compound  space group  system  functional  cell volume per atom [Å3/atom]  experiment
strontium bismuth tantalum oxide Sr2BiTaO6  No. 25  -  DFT (PBEsol)  17  -
cubic perovskite BaZrO3  -  -1% uniaxial strain along [111]  MACE-MPA-0 (machine-learned potential)  15  unstrained BaZrO3 (Pm-3m): volume 14.73 Å³/atom (diffraction)
Ru4RhCoAl6 intermetallic  No. 99  +0.75% biaxial strain in the (001) plane  DFT (PBEsol)  13  -
famatinite Cu3SbS4  No. 121  -  PET-OMat-S (machine-learned potential)  20  volume 19.55 Å³/atom (diffraction)